Calculated properties

- MoWS2Se2 [P-6m2], -0.75% biaxial strain in the (0001) plane: PBE+D3(BJ) calculated bandgap energy 0.84 eV [observed: MoWS2Se2 (alloy, P63/mmc): optical gap 1.74 eV (nanostructure, UV-Vis absorbance)]
- zincblende aluminum arsenide [F-43m, No. 216], +0.75% biaxial strain parallel to (001): PBEsol+D3 ΔE vs. the undeformed cell 0.830 meV per atom, average in-plane stress (tensile positive) 0.779 GPa
- Ni<sub>2</sub>ZnPb [Fm-3m, No. 225]: r²SCAN volume 14.3 A^3/atom
- L12 Ni3Pt [Pm-3m]: LDA compression modulus 264 GPa
- SnPtSe<sub>4</sub>, sheet, in-plane strain: +2%, biaxial: GGA-PBEsol ionisation energy 5.58 eV
- CaMgTe<sub>2</sub> [P3m1, No. 156], +2.4% biaxial strain parallel to (0001): GGA-PBEsol minimum optical phonon frequency ω<sub>min</sub> at the Γ point (imaginary modes negative) 32.34 1/cm, mean high-frequency relative permittivity 5.029, mean long-wavelength refractive index 2.243, birefringence Δn (n<sub>e</sub> − n<sub>o</sub>) 0.007
- NiAl<sub>2</sub> [Immm, No. 71]: GGA-PBE volume 13.5 A^3/atom
- Al<sub>2</sub>AsSbO<sub>8</sub> [P222, No. 16], keeping the Al<sub>2</sub>AsPO<sub>8</sub> lattice: PBE+D3 conduction-band effective mass 0.52 m_e